r²SCAN+rVV10 run on Mn₂BaPAs (space group I4mm, tetragonal), Ga substituting for Mn, site fraction 1/10 (remark: doubtful: the cells may be in different spin or electronic states, so their differences needn't come from the stated change) finished: density of states within about 0.4 eV of the Fermi energy = 0.510 states/eV per atom
TM run on InBi₃Sn₂Se₈ (space group C2/m, monoclinic) (remark: doubtful: it includes the strain energy of another functional's geometry) finished: formation energy per atom = -0.45 eV atom⁻¹
LDA run on In₃AgP₂Te₂ (space group P-4m2, tetragonal), Ge substituting for P, site fraction 1/8 (remark: doubtful: it includes the strain energy of another functional's geometry) finished: substitution energy E_sub = 0.71 eV
r²SCAN run on Ge₃O₄, thin film exposing the (010) face, thickness ≈ 12 Å, Se substituted for the outermost O (remark: doubtful) finished: WF = 4.93 eV
mBEEF run on AlGaZn₂La (space group Imm2, orthorhombic) finished: density of states within about 0.2 eV of the Fermi energy = 0.281 states/eV per atom
HSE06 run on β-silver aluminate, Hf substituting for Al, site fraction 1/8 finished: theoretical largest E_g near the Fermi energy = 2.062 eV, theoretical highest occupied to lowest unoccupied eigenvalue gap = 0.000 eV; vs experimental value: undoped AgAlO2 (Pna21): band gap = 2.95 eV (powder)
r²SCAN-L run on NiNbGe(001) surface (space group I4/mmm, tetragonal), film thickness 6.4 Å finished: WF = 3.67 eV
r²SCAN run on HfFe₂Si₂ (space group Pbcm, orthorhombic) finished: net magnetic moment μ = 0.37 μ_B/atom
HSE12s run on ordered WSe₀.₅Te₁.₅ (space group Pmc2₁, orthorhombic), 2D sheet, 1L nanosheet finished: theoretical VBM–CBM gap = 1.50 eV
PBEsol run on Mn2Zn5, (001) film, about 10 Å thick ({11-23} on the underlying hexagonal axes), with Fe for the outermost Mn finished: WF = 4.15 eV
rev-vdW-DF2 run on Rh₃ScC (space group Pm-3m, cubic), Ti substituting for Sc, site fraction 1/8 (remark: doubtful: it includes the strain energy of another functional's geometry) finished: substitution energy E_sub = 1.35 eV
M08-HX run on α-tungsten trioxide (space group P4/ncc, tetragonal), In substituting for W, site fraction 1/8 finished: theoretical highest occupied to lowest unoccupied eigenvalue gap = 0.000 eV
PBEsol run on Al₃Ag₄ (space group R3, rhombohedral), neutral Al antisite on the Ag site (site 1 of 2), 28-site supercell finished: density of states within about 0.4 eV of the Fermi energy = 0.327 states/eV per atom
r²SCAN run on Ba₄AsSe₂(110) surface (space group Cmcm, orthorhombic), film thickness 8.7 Å (remark: doubtful: the gap is so narrow that the bands may be crossed or inverted) finished: theoretical VBM–CBM gap = 0.10 eV
HSE06+D3 run on GaIn₄AlSe₆ (space group Cm, monoclinic) finished: avg. distance from In to its 4 NNs = 2.666 angstrom, avg. distance from Al to its 4 NNs = 2.467 angstrom
HSE06 run on SnGa₄Sb₂Se (space group I-42m, tetragonal), Bi substituting for Sb, site fraction 1/10 finished: a-axis length = 6.078 angstrom, lattice constant c = 12.19 angstrom, doped-site bond distance d_avg, averaged over the 4 nearest neighbours = 2.711 angstrom, volume change per atom = 0.509 %
HSE06 run on PbFCl-type lanthanum fluorosulfide, Se substituting for S, site fraction 1/8 finished: theoretical largest E_g near the Fermi energy = 2.295 eV, theoretical highest occupied to lowest unoccupied eigenvalue gap = 2.295 eV; vs experimental value: undoped LaSF (tetragonal, PbFCl type, P4/nmm): optical gap = 3.0 eV (diffuse reflectance)
r²SCAN run on Pd₂La₂Ca(100) surface (space group P4/mbm, tetragonal), film thickness 11.9 Å finished: WF = 2.73 eV
LDA run on CrB-type scandium monosilicide(100) surface, film thickness 9.9 Å finished: WF = 4.09 eV
r²SCAN+D3(BJ)-ATM run on Sn5Te6 (space group C2/m) finished: formation energy per atom = -0.24 eV atom⁻¹
rVV10 run on Zr5P2Se4 (space group C2/m), neutral Se vacancy (6-fold site), 33-atom cell finished: density of states within about 0.4 eV of the Fermi energy = 0.481 states/eV per atom
r²SCAN run on TlCs₄Cl₅ (space group I4, tetragonal) (remark: doubtful) finished: conduction-band effective mass = 0.90 m_e
r²SCAN+SOC run on Ca2YAu3 (space group Cmmm), neutral Au-on-Y antisite, 24-atom cell finished: density of states within about 0.4 eV of the Fermi energy = 0.544 states/eV per atom
HSE06 run on sillimanite (Al₂SiO₅) (space group Pnma, orthorhombic), H substituting for O (next to 1 Al and 1 Si), site fraction 1/20 finished: a-axis length = 7.640 angstrom, b lattice parameter = 5.750 angstrom, lattice constant c = 7.628 angstrom, doped-site bond distance d_avg, averaged over the 2 nearest neighbours = 1.751 angstrom, volume change per atom = 0.830 %